First-principles data

* MgAl₂O₄ spinel, ε_biax = -2% in the (110) plane: mBJ calculated direct band gap 7.620 eV
* half-Heusler TiPtGe, ε_biax = +1.6% in the (001) plane: r²SCAN calculated direct band gap 1.894 eV
* LiInSe₂ (lithium indium selenide) in P4̄m2, No. 115: PBEsol+SOC calculated direct band gap 1.028 eV; vs observed: LiInSe2 (Pna21): band gap = 2.86 eV
* wurtzite InSb in P63mc, +0.75% uniaxial strain along [0001]: HSE calculated direct band gap 0.290 eV, strain energy 0.484 meV per atom, uniaxial normal stress (compression negative) 0.654 GPa; vs observed: unstrained InSb (F-43m): band gap = 0.16 eV
* cubic perovskite CsMgCl₃ in Pm3̄m, No. 221, P = 4 GPa: DD-RSH-CAM calculated direct band gap 7.829 eV; vs observed: CsMgCl3 (P63/mmc) at ambient pressure: band gap = 8.5 eV
* CuAlS₂ (copper aluminum sulfide) in P6₃/mmc, No. 194: WC calculated direct band gap 1.539 eV; vs observed: CuAlS2 (chalcopyrite, I-42d): band gap = 3.49 eV (direct)
* Ca₂SSe in R3̄m, No. 166, uniaxial strain ∥ [0001]: +1.5%, transverse dimensions constant: DD-PBE0 calculated direct band gap 4.221 eV
* Na₂HgSe₂ (sodium mercury selenide) in I4/mmm, No. 139: optB88-vdW calculated direct band gap 1.387 eV
* K₂CdO₂ (potassium cadmium oxide) in I4/mmm, No. 139: M11 calculated direct band gap 8.005 eV
* La₃CuSnSe₇ (lanthanum copper tin selenide) in P6₃, No. 173, ε_biax = +2.4% in the (0001) plane: mBEEF calculated direct band gap 1.814 eV
* C₆N₆O₃ in P6₃/m, No. 176, P = 2 GPa: HSE06+D3(BJ) calculated direct band gap 3.496 eV
* YAP (YAlO₃), -2.4% biaxial (001) strain at constant perpendicular cell length: mBEEF calculated direct band gap 6.324 eV